crystal	symmetry	system	method	remark	result	measured
Mg3Ag2P2S	P4/mmm	at 8 GPa	r2SCAN	-	calculated E_gap 0.0 eV	-
Zr-Mo-Cu compound Zr5MoCu2	I4/mmm	-	r2SCAN	-	theoretical density 7.464 g/cm3; ⟨dNN⟩ 2.885 angstrom; a 4.804 angstrom; unit cell dimension c 13.09 angstrom; average distance from the Zr site to its 14 nearest neighbors 3.102 angstrom	-
C2H9N4O4P	Cc	at 1 GPa	r²SCAN+D3(BJ)	doubtful	electron effective mass m* 4.07 m_e	-
Ba2YZrO6 (barium yttrium zirconium oxide)	C2/m	-	PBEsol	-	density of electronic states g(E) within roughly 0.2 eV on either side of the Fermi level 1.059 states/eV per atom	-
Mg2SiS4	P-3m1	ε_[11-20] = +2%, uniaxial	PBE0	-	calculated E_gap 4.0 eV	-
magnesium boronitride	P4/mmm	(100) biaxial strain, ε = -0.75%	LDA	-	atomic volume 10 Å3/atom	unstrained Mg3BN3 (P63/mmc): volume = 12.46 Å³/atom (diffraction)
TlPS3	Immm	-	PBEsol	-	median optical excitation energy 4.936 eV	-
post-aragonite calcium carbonate	-	-	rSCAN	doubtful	electron effective mass m* 1.82 m_e	-
Mg3Y3PtCoAl	P-6	-	MACE-MPA-0 (machine-learned potential)	-	enthalpy of formation -0.4 eV/atom	-
C28H12F4N4O2S2	P-1	-	LDA	doubtful: the gap is so narrow that the bands may be inverted	electron effective mass m* 1.70 m_e	-
Hf2SSeTe2	Pmm2	-	HLE17	-	R(589 nm) 36.57 %; absorption index k at 589 nm 1.276; 193 nm refractive index 1.783; absorption index k at 193 nm 1.435	-
Ba2ScAgO4 (barium scandium silver oxide)	P4/mmm	-	HSE06	-	calculated Eg (direct) 3.361 eV; Hill shear modulus 35.97 GPa; Young's modulus E in the Hill approximation 95.10 GPa; elastic tensor component C11 169.9 GPa; elastic tensor component C12 48.91 GPa; elastic tensor component C13 44.88 GPa	-
Tl2CaMn2Te4 (thallium calcium manganese telluride)	C2/m	-	r²SCANh	-	total magnetic moment per atom 0.0 μB/atom	-
LaAuZnAs2	P3m1	-	PET-OMat-S (machine-learned potential)	without LO-TO splitting	highest-frequency Γ mode without LO–TO splitting 184 cm^-1	-
cadmium niobate	C2/m	-	HSE06	-	atomic volume 16 Å3/atom	Cd2Nb2O7 (Fd-3m): volume = 12.67 Å³/atom (diffraction)
Sc6InGaAl4N12	Cm	-	PET-OMAD-S+D3(BJ) (machine-learned potential)	-	atomic volume 12 Å3/atom	-